Rb2PtH3Br3 (P31m) by r2SCAN+rVV10 → magnetic moment 0.00 μB/atom
MgPt (P213, cubic) by r2SCAN meta-GGA → density 11.33 g/cm³, energy above competing phases 158 meV/atom, states at Fermi level 0.39 per eV per atom
Zr3O3N2 (Cmcm, orthorhombic) by r2SCAN meta-GGA → formation energy -2.90 eV/atom
AuPH2 (P41, tetragonal) by r2SCAN+rVV10 → density 6.24 g/cm³, cohesive energy 3.06 eV/atom
Bi3O2SCl3 (P4mm), gap: HSE06, wavelength: 589, thickness: 500 by an independent-particle absorption spectrum (r2SCAN+rVV10, shifted to HSE06's gap) → theoretical height of the onset of absorption above the band gap 0.00 eV, spread of the onset of absorption between polarisations 1.37 eV, absorption coefficient at 589 nm 16.46 per μm, limiting solar efficiency of a film 500 nm thick 31.1 %, refractive index at 589 nm 3.41, birefringence at 589 nm 1.364
zinc blende beryllium sulfide (F-43m, cubic) by r2SCAN meta-GGA → volume 14.5 Å³/atom
Sc3ZrIn2N2 (P3m1, trigonal) by r2SCAN meta-GGA → magnetic moment 0.00 μB/atom
CaAg2Ge2 (I4/mmm, tetragonal) by r2SCAN meta-GGA → highest vibration at Γ, without the longitudinal shift 261 cm⁻¹, lowest optical vibration 67 cm⁻¹, frequency of Ca in step with its own copies 137 cm⁻¹
HfVSi (P4/nmm, tetragonal) by r2SCAN meta-GGA → density 9.00 g/cm³, energy above competing phases -85 meV/atom, cohesive energy 6.02 eV/atom, states at Fermi level 0.39 per eV per atom
Na2ZnBr4 (Pmn21, orthorhombic) by r2SCAN+rVV10 → bulk modulus 15 GPa
Al3BS6 (P1, triclinic) by r2SCAN meta-GGA → formation energy -0.99 eV/atom
LiAlGe2As4 (I-4, tetragonal) by r2SCAN+rVV10 → density 4.43 g/cm³, energy above competing phases 29 meV/atom, cohesive energy 3.51 eV/atom
YScB4C4 (P4/m, tetragonal) by linear response in r2SCAN → electron-phonon coupling λ 0.50
actinium nitride (P63mc, hexagonal) by HSE06 hybrid DFT → theoretical band gap 0.85 eV
HgScSI (Pmmn, orthorhombic) by r2SCAN+D4 → density 5.39 g/cm³, energy above competing phases 44 meV/atom, states at Fermi level 0.29 per eV per atom
CaAuSn (F-43m, cubic) by phonons alone in PBEsol, at 300 K → mean free path of electrons at 300 K 5.1 nm
Li3YF6 (R3, rhombohedral) by HSE06 hybrid DFT → theoretical least direct gap 9.91 eV
SrRh2Pb (Fm-3m, cubic) by r2SCAN meta-GGA → magnetic moment 0.00 μB/atom
CaSiAsBr3 (P3m1, trigonal), temperature: 300, carriers: holes, doping: 19 by phonons at Γ and the response to a field (r2SCAN+D3) → static permittivity, as AMSET was given it 6.2, polar phonon's effective energy 30 meV
Mg2PdIn2 (P4/mmm, tetragonal), compare: mixture by PBEsol against the same mixture → energy in PBEsol above the mixture of its competing phases 27 meV per atom
thallium gallium disulfide (C2/c, monoclinic) by r2SCAN meta-GGA → electron effective mass 0.49 m_e
Sn(SeO3)2 (P-3) by HSE06 hybrid DFT → theoretical least direct gap 4.52 eV
K2RhInH6 (R-3m, rhombohedral) by HSE06 hybrid DFT → magnetic moment 0.00 μB/atom
NaNbO2F2 (Pc, monoclinic) by r2SCAN+rVV10 → formation energy -3.08 eV/atom
niobium dioxyfluoride (Imma, orthorhombic) by r2SCAN meta-GGA → magnetic moment 0.00 μB/atom
tin dioxide (Pnma, orthorhombic) by r2SCAN+rVV10 → volume 12.8 Å³/atom [experimental value: SnO2 (P42/mnm): volume = 11.91 Å³/atom (diffraction)]
Rb2Hg3Sn2F12 (C2/m, monoclinic) by HSE06 hybrid DFT → theoretical band gap 3.39 eV
rubidium auride (Cmcm, orthorhombic) by r2SCAN+rVV10, averaged at 300 K → mean hole mass 0.30 mₑ
Ti3N2H (R3m) by DFT (PBEsol) → volume 9.4 Å³/atom
BaLaCuS3 (P21/m, monoclinic) by HSE06 hybrid DFT → theoretical band gap 1.76 eV
Ba2CaNb3O9 (P-3m1) by r2SCAN meta-GGA → volume 13.4 Å³/atom
AgNbBr3Cl3 (C2, monoclinic) by r2SCAN, static, by perturbation theory → powder-averaged static d 6.90 pm/V, largest static d for like polarisations 16.14 pm/V